{"formula": "ordered SrAl1.5Ga0.5Se4", "sg": "Pm", "xc": "optB86b-vdW", "theoretical Eg (direct) [eV]": 2.727}
{"formula": "CF5NS2", "sg": "P-1", "case": "at 3 GPa", "observed": "CF5NS2 (P-1): a = 4.851, b = 7.407, c = 7.946 Å (single crystal, low-temperature single-crystal X-ray diffraction, on the paper's own axes)", "xc": "HSE06+D3", "cell parameter a [angstrom]": 4.607, "b [angstrom]": 6.898, "length of lattice vector c [angstrom]": 7.358, "density [g/cm^3]": 2.645, "mean NN distance [angstrom]": 1.489, "shortest F nearest-neighbour distance [angstrom]": 1.567}
{"formula": "HfPt6Ge6", "sg": "P6/mmm", "xc": "PET-OMat-S (machine-learned potential)", "min. optical phonon freq. at Γ (imag. as negative) [cm-1]": -78.52}
{"formula": "beta-Mg2V2O7", "case": "+1% uniaxial strain along [010]", "xc": "DFT-PBEsol", "strain energy [meV atom⁻¹]": 0.385, "uniaxial stress σ (positive in tension) [GPa]": 1.003}
{"formula": "ZrS2I2", "sg": "P-1", "case": "+1.5% biaxial strain in the (001) plane", "xc": "rev-vdW-DF2", "strain energy [meV atom⁻¹]": 2.436, "mean in-plane stress (negative in compression) [GPa]": 0.887}
{"formula": "Ga2In2P3As", "sg": "I-4m2", "xc": "GW (G₀W₀@PBE)", "theoretical Eg [eV]": 1.09}
{"formula": "C5H4N2Se2", "sg": "P21/m", "case": "+2% biaxial strain in the (010) plane, other dimensions held", "xc": "rVV10", "theoretical Eg [eV]": 0.00}
{"formula": "Sr3MoO6", "sg": "C2/m", "xc": "DFT-HSE06", "cell parameter a [angstrom]": 10.07, "b [angstrom]": 5.894, "length of lattice vector c [angstrom]": 5.966, "density [g/cm^3]": 5.109, "mean NN distance [angstrom]": 2.086, "conventional unit-cell parameter β [degrees]": 123.4}